Simulation summary

Calculations on Pb3TeI3Cl in P-3m1 (carriers: electrons) with a thermal average over PBEsol's bands (fitted to HSE06's, with spin-orbit coupling) yield a HSE06 conductivity effective mass of electrons of 0.184 m₀. Calculations on Ta2Nb in I4/mmm with GGA-PBEsol yield an ω_log of 13.0 meV, a clean-limit London penetration depth of 33 nm, an intrinsic coherence length ξ0 of 44 nm, a superconducting gap variation over the Fermi surface of 23 % and a λ⟨ω²⟩ of 232 meV². With r2SCAN+rVV10, we obtain for Cs₂VOF₅ in Imm2 an atomic volume of 24 Å3/atom. Calculations on Rb₂Ba₂PI₃ in R3̄m with HSE yield a calculated band gap of 2.2 eV. With r²SCAN, we obtain for ordered SrHf₀.₅Zr₀.₅O₃ in P2₁/c a high-frequency dielectric constant ε∞ of 4.16, a lowest optical phonon frequency at Γ of 91 cm⁻¹, a highest optical phonon frequency for q → 0 including the nonanalytic term of 800 cm⁻¹ and a mean wavenumber of the polar vibrational modes of 168 cm⁻¹. Experimentally, PtB (P63/mmc) has a volume of 9.91 Å³/atom (diffraction). Calculations on PtB (platinum monoboride) in P6₃/mmc with r²SCAN yield an atomic volume of 11 Å3/atom. With r²SCAN, we obtain for ZrPdGa in P6̄2m an E_f of -0.8 eV atom⁻¹. With GGA-PBEsol, we obtain for Li₅Mg₃Pd₅Ge₅ in R3m an E_f of -0.5 eV atom⁻¹.